According to hybrid DFT (HSE06), Sn₂K₂AsSb in No. 156 (-2% uniaxial strain parallel to [11̄00]) has a computed smallest direct gap of 0.564 eV.

According to PET-OMAD-S+D3(BJ) (machine-learned potential), InGaAl2Sb4 in P-4m2 (+2% uniaxial strain along [110]) has an energy relative to the unstrained cell of 1.641 meV/atom and a uniaxial stress, positive in tension of 0.920 GPa.

According to hybrid DFT (HSE06), ZrHfSe₄ in No. 12 (-3% uniaxial strain parallel to [100]) (remark: doubtful: the step to a band edge, which was taken from another method's bands, may not hold here) has a computed smallest direct gap of 0.683 eV.

At the DFT (r2SCAN) level, a free-standing 2D crystal of MoWSe₄ shows an ionization energy of 5.4 eV.

In experiments on VInO4 (Cmcm) at ambient pressure, the volume is 13.53 Å³/atom (diffraction). According to DFT (PBEsol), VInO₄ in No. 65 (at p = 15 GPa) has a volume of 11 Å³/atom.

At the DFT (PBE) level, Nb₃TaC₄ in No. 12 shows a density of states within about 0.2 eV of the Fermi level of 0.358 states/eV per atom.

When MnNi (L1_0, P4/mmm) at ambient pressure is measured, the band gap is 0 eV (a metal, no gap). According to DFT (PBE), MnNi in No. 38 (at p = 5 GPa) has a computed band gap of 0.0 eV.

In the lab, InP (F-43m) shows a band gap of 1.3 eV (p-type). At the PBE+SOC level, rock-salt InP in No. 225 shows a computed band gap of 0.0 eV.

At the MACE-MPA-0+D3(BJ) (machine-learned potential) level, Ga2AlP2As in P3m1 shows a bulk modulus of 88 GPa.

At the HSE06@PBE level, NbTaY₂O₈ in No. 115 (under biaxial strain of -0.5% in the (100) plane) shows a computed band gap of 3.9 eV.

At the PET-MAD-S 1.6 (machine-learned potential) level, NbTaRuCo5 in Pmm2 shows a volume of 12 Å³/atom.

At the optB88-vdW level, BaSrPt2O6 in P-6m2 (at 7.5 GPa) shows a computed smallest direct gap of 1.999 eV.